Calculated properties

Experiment gives unstrained RhNaO2 (R-3m) a volume of 10.75 Å³/atom (diffraction). With PET-OMat-S (machine-learned potential), we obtain for O3-RhNaO$_{2}$ ((0001)-plane biaxial strain: -3%) a V/N of 11 Å^3/atom.